Calculated properties

Compound	Symmetry	Case	Method	Remark	Result	measured
ZrTiSiGe	Pmm2	-	DFT (LDA)	doubtful: it includes the strain energy of another functional's geometry	enthalpy of formation -0.57 eV atom⁻¹	-
SnSi₅	P3m1	in the unit cell of GeSi₅	GFN1-xTB (tight binding)	-	bulk modulus K 100 GPa	-
CuIn	R3̄m	-	DFT (r2SCAN)	-	DOS within ~0.2 eV of E_F 0.353 states/eV per atom; Fermi-surface average of v_F 12.32 10⁵ m/s	-
NbP	P63/mmc	-	DFT-PBEsol	-	ρ_calc 5.453 g cm⁻³; mean nearest-neighbour (NN) spacing 2.429 Å; lattice constant a 4.208 Å; lattice parameter c 4.921 Å; shortest Nb nearest-neighbor distance 2.429 Å	NbP (tetragonal, I41md): density 6.5 g/cm³ (298 K)
LaScNiO₄	I4mm	under an applied pressure of 2 GPa	MACE-MPA-0 (machine-learned potential)	-	volume 12.1 Å³/atom	-
α-quartz SiO₂	P3₁21	-	non-SCC DFTB (tight binding)	-	volume 12.3 Å³/atom	volume 12.62 Å³/atom (diffraction)
RuPtGeSi	P2₁	(010) in-plane biaxial strain of -0.75%	MACE-MPA-0+D3(BJ) (machine-learned potential)	-	total energy per atom referenced to zero strain 1.103 meV atom⁻¹; half-trace of the in-plane stress tensor (compression negative) -1.724 GPa	-
Nb₃WO₈	Cmmm	-	DFT-PBEsol	doubtful: the cell isn't fully relaxed	volume 11.5 Å³/atom	-